r2SCAN+D3(BJ) gives ordered SnS1.5Se0.5 (P-3m1, #164) a volume of 23.9 Å³/atom.

PET-MAD-S 1.6 (machine-learned potential) predicts that In5PAs2Sb2 (C2/m) has a volume of 24.6 Å³/atom.

HSEsol predicts that Co9Al2Ga (Immm) (remark: doubtful: the cell isn't fully relaxed) has a volume of 11.4 Å³/atom.

MS1 predicts that bct Si (I4/mmm) has a volume of 21.3 Å³/atom. In experiments on Si (Fd-3m), the volume is 20.02 Å³/atom (diffraction).